Sc2GaAl2N5 (R-3m), Ge substituting for Ga, 1 in 4; HSE; calculated largest spacing between adjacent energy levels near the Fermi level: 2.163 eV; calculated energy gap between occupied and unoccupied states: 0.000 eV
α-MoNiO4; HSE; calculated largest spacing between adjacent energy levels near the Fermi level: 4.181 eV; calculated energy gap between occupied and unoccupied states: 4.181 eV; largest local magnetic moment (spin contribution): 1.745 μ_B [experiment: optical gap 2.81 eV (powder, UV-Vis diffuse reflectance), ordered moment 1.45 μB (for Ni, 1.5 K, neutron powder diffraction)]
Ba4PtO6 (R-3c); r²SCAN; calculated largest spacing between adjacent energy levels near the Fermi level: 2.213 eV; calculated energy gap between occupied and unoccupied states: 2.213 eV
Na2TiGeO5 (P4/nmm), neutral Ti-on-Ge antisite, 36-atom cell; HSE; calculated largest spacing between adjacent energy levels near the Fermi level: 5.356 eV; calculated energy gap between occupied and unoccupied states: 5.356 eV